Calculations on the (112̄0) surface of ordered CdS₀.₅Se₀.₅ in #160 (slab thickness = 4.2 Å) with DFT (PBEsol) yield a CBM depth below vacuum of 3.85 eV.
With optB86b-vdW, we obtain for a sheet of orthorhombic GeS in Pnma (4 layers) a CBM depth below vacuum of 3.76 eV. As measured, GeS (Pnma) has an electron affinity of 4.11 eV (photoemission ionisation energy minus band gap).
Calculations on a 2D sheet of 3R-GaSe (2 layers thick) with optB88-vdW yield a CBM depth below vacuum of 4.26 eV. As measured, GaSe (phase not stated) has an electron affinity of 3.35 eV.
With PBEsol+D3, we obtain for a 2D sheet of Bi₂Te₃ in #166 (layer number N = 1) a CBM depth below vacuum of 4.36 eV. In the lab, Bi2Te3 (R-3m) shows an electron affinity of 5.2 eV.
Calculations on the (112̄0) surface of Ge₃C in #156 (slab thickness = 7.2 Å) with DFT (PBEsol) yield a CBM depth below vacuum of 4.32 eV.
With DFT-LDA, we obtain for a sheet of HfSSe in P3m1 (2 layers) (remark: doubtful) a CBM depth below vacuum of 5.33 eV.
With HSE06@PBE, we obtain for the (101̄0) surface of AlN (slab thickness = 10.8 Å) a CBM depth below vacuum of 2.63 eV. In experiments on AlN (wurtzite, P63mc), the electron affinity is 1.9 eV (298 K).
With DFT (PBEsol), we obtain for the (0001) surface of ordered Si₀.₅Ge₀.₅ in #194 (H-terminated 6.4 Å slab) a CBM depth below vacuum of 3.35 eV.
With DFT-LDA, we obtain for the (100) surface of SrCaSi in #62 (slab thickness = 8.1 Å) a CBM depth below vacuum of 2.19 eV.
Calculations on a 2D sheet of BiSbSTe₂ in #160 (2 layers thick) with MS2 (remark: doubtful) yield a CBM depth below vacuum of 4.04 eV.
Calculations on the (11-20) surface of TlBiSeTe in R3m (6.6 Å film) with r2SCAN meta-GGA yield a CBM depth below vacuum of 4.08 eV.
With HSE06@PBE, we obtain for the (112̄0) surface of ZnSiN₂ in #156 (slab thickness = 4.6 Å) a CBM depth below vacuum of 4.08 eV.
Calculations on the (010) surface of Al₂Se₃ in #9 (slab thickness = 13.4 Å) with DFT (PBEsol) yield a CBM depth below vacuum of 4.15 eV.
Calculations on a 2D sheet of Sn₂BiNbO₆ in #146 (layer number N = 1) with MS2 yield a CBM depth below vacuum of 2.87 eV.
With HSE06@PBE, we obtain for the (010) surface of Ga3PAs2 in Imm2 (5.9 Å film) a CBM depth below vacuum of 4.64 eV.
With HSE06@PBE, we obtain for the (100) surface of monoclinic GaAlO₃ (slab thickness = 5.8 Å) a CBM depth below vacuum of 3.02 eV.
Calculations on a 2D sheet of Mg₂CaCl₆ in #12 (layer number N = 1) with HSE06 hybrid DFT yield a CBM depth below vacuum of 2.08 eV.
With DFT (PBEsol), we obtain for the (11-20) surface of TiSi3C4 in P3m1 (6.3 Å film) a CBM depth below vacuum of 4.04 eV.
With DFT-LDA, we obtain for the (110) surface of zinc-blende GaP in F-43m (7.8 Å film) a CBM depth below vacuum of 4.38 eV. As measured, it has an electron affinity of 3.74 eV ((110) face, photoemission ionisation energy less the band gap).
Calculations on the (101̄1) surface of BaCd₂Sb₂ in #164 (slab thickness = 11.2 Å) with DFT (PBE) yield a CBM depth below vacuum of 3.30 eV.
With PBEsol+D3, we obtain for a 2D sheet of ordered Sn₀.₅Ge₀.₅S₀.₅Se₁.₅ (remark: doubtful) a CBM depth below vacuum of 5.33 eV.
Calculations on a sheet of BiInSe3 in R3m (3 layers) with RPBE+D3(BJ) (remark: doubtful) yield a CBM depth below vacuum of 4.37 eV.
Calculations on the (101̄0) surface of TiSiC₂ in #186 (slab thickness = 8.4 Å) with DFT (PBEsol) yield a CBM depth below vacuum of 4.39 eV.
With DFT (PBE), we obtain for the (010) surface of MgZnO2 in C2/m (6.1 Å film) a CBM depth below vacuum of 3.93 eV.
With PBE+D3(BJ), we obtain for a sheet of Sn2SSe3 in P21/m (1 layer) a CBM depth below vacuum of 5.21 eV.
Calculations on a 2D sheet of 3R-MoS₂ (4 layers thick) with revPBE (remark: doubtful) yield a CBM depth below vacuum of 4.38 eV. As measured, MoS2 (P63/mmc) has an electron affinity of 4 eV.
Calculations on a 2D sheet of ordered WTe₁.₅S₀.₅ in #8 (layer number N = 1) with rev-vdW-DF2 yield a CBM depth below vacuum of 3.83 eV.
Calculations on a (010) film of ScIn2AlN4 (about 8 Å thick (on the ordered crystal's own axes), with P for the outermost N) with HSEsol yield a CBM depth below vacuum of 4.13 eV.
Calculations on the (101̄0) surface of hexagonal ZnTe in #186 (slab thickness = 3.8 Å) with PBE0@PBE yield a CBM depth below vacuum of 2.70 eV. Experimentally, ZnTe (zincblende, F-43m) has an electron affinity of 3.53 eV.
With r2SCAN meta-GGA, we obtain for the (111) surface of diamond-cubic Ge in Fd-3m (19.7 Å film, hydrogen-capped) a CBM depth below vacuum of 3.95 eV.
With PBE+D3(BJ), we obtain for a 2D sheet of ordered InTe₀.₅Se₀.₅ in #160 (2 layers thick) (remark: doubtful) a CBM depth below vacuum of 4.25 eV.
Calculations on the (11-20) surface of Pb3GeSn2 in P3m1 (7.1 Å film) with WC yield a CBM depth below vacuum of 3.93 eV.